FePTi in P-62m, No. 189 by optB88-vdW => calculated band gap 0.00 eV
ordered Cd0.2Hg0.6Zn0.2Te in Imm2, No. 44, (100) facet, t_film = 9.1 Å by hybrid DFT (HSE06) => calculated band gap 1.45 eV
Pb3O4 in Pbam, (100) surface, 13.6 Å film by DFT (r2SCAN) => calculated band gap 1.59 eV; vs experiment: bulk Pb3O4 (red lead, P42/mbc): band gap = 2.25 eV
CF2Y2 in P-3m1, No. 164, (11-20) facet, t_film = 10.9 Å by hybrid DFT (HSE06) => calculated band gap 1.84 eV
Bi4O7 in P-1, No. 2 by DFT (r2SCAN) => calculated band gap 1.45 eV; vs experiment: band gap = 1.82 eV (powder, UV-vis diffuse reflectance)
AgCl7Cs2 in I4/mmm, No. 139 by mBEEF => calculated band gap 1.28 eV
RhTi2 in Cmcm, No. 63, (001) facet, t_film = 8.7 Å by hybrid DFT (HSE06) => calculated band gap 0.00 eV; vs experiment: bulk RhTi2 (phase not stated): band gap = 0 eV (a metal, no gap)
Ca2InMgO in P4/mmm, No. 123 by hybrid DFT (HSE06) => calculated band gap 0.00 eV
VFeGa, (110) film, about 10 Å thick, with In for the outermost Ga by optB88-vdW => calculated band gap 0.00 eV
Pb5SnTe6 in C2/m, No. 12, (010) facet, t_film = 20.4 Å by hybrid DFT (HSE06) => calculated band gap 0.81 eV
ordered ZnS0.4Se0.2Te0.4 in I-4m2, No. 119, (100) facet, t_film = 4.0 Å by hybrid DFT (HSE06) => calculated band gap 2.63 eV
Al2SiGeO6 in P31m by DFT-LDA => calculated band gap 4.45 eV
ordered Cd0.8Hg0.2S0.8Se0.2 in Imm2, No. 44, (010) facet, t_film = 8.3 Å by TASK => calculated band gap 2.15 eV
Al2BRh6 in Fm-3m, No. 225, (111) facet, t_film = 9.0 Å by hybrid DFT (HSE06) => calculated band gap 0.00 eV
RhSbS3 in P21/m by PBEsol+DMFT => calculated band gap 0.00 eV
YCuPb in P63mc, (10-10) surface, 3.9 Å film by DFT (r2SCAN) => calculated band gap 0.00 eV